Calculated properties

MACE-MPA-0+D3(BJ) (machine-learned potential) run on trigonal Al4Te2SeS (P3m1) (remark: without LO-TO splitting) finished: highest optical phonon frequency at Γ = 402 cm^-1
optB88-vdW run on rock-salt HfN, (001) in-plane biaxial strain of +1.2% (remark: without LO-TO splitting) finished: highest optical phonon frequency at Γ = 503 cm^-1
MACE-MPA-0+D3(BJ) (machine-learned potential) run on trigonal Zn3MgS4 (P3m1), (0001) in-plane biaxial strain of +1% (remark: without LO-TO splitting) finished: highest optical phonon frequency at Γ = 364 cm^-1
DFT-PBEsol run on Al2PAs (R3m), -1% biaxial strain in the (0001) plane (remark: without LO-TO splitting) finished: highest optical phonon frequency at Γ = 422 cm^-1
PET-OMat-S (machine-learned potential) run on trigonal GaInSb2 (P3m1), uniaxial [11-20] strain of +1% (remark: without LO-TO splitting) finished: highest optical phonon frequency at Γ = 189 cm^-1
PET-OMat-S (machine-learned potential) run on PbBr2, sheet (remark: without LO-TO splitting) finished: highest optical phonon frequency at Γ = 133 cm^-1
PET-OMAD-S+D3(BJ) (machine-learned potential) run on rhombohedral SnPbSb2 (R3m) (remark: without LO-TO splitting) finished: highest optical phonon frequency at Γ = 193 cm^-1
LAK run on tetragonal SnO2 (P42/nmc) (remark: without LO-TO splitting) finished: highest optical phonon frequency at Γ = 741 cm^-1 [measured: SnO2 (rutile, P42/mnm): highest zone-centre phonon = 779.5 cm⁻¹ (powder, 80 K, Raman spectroscopy)]
PET-OMat-S (machine-learned potential) run on RuPbGeTaO6 (F-43m) (remark: without LO-TO splitting) finished: highest optical phonon frequency at Γ = 787 cm^-1
MACE-MPA-0 (machine-learned potential) run on tetragonal ZrEuO2Cl2 (P4mm) (remark: without LO-TO splitting) finished: highest optical phonon frequency at Γ = 509 cm^-1
DFT (LDA) run on ScN (P63mc), on the lattice of InN (remark: without LO-TO splitting) finished: highest optical phonon frequency at Γ = 532 cm^-1 [measured: ScN (Fm-3m): highest zone-centre phonon = 340.7 cm⁻¹ (film, spectroscopic ellipsometry)]
DFT-PBEsol run on trigonal HgCdSSe (P3m1), (0001) in-plane biaxial strain of -1% (remark: without LO-TO splitting) finished: highest optical phonon frequency at Γ = 260 cm^-1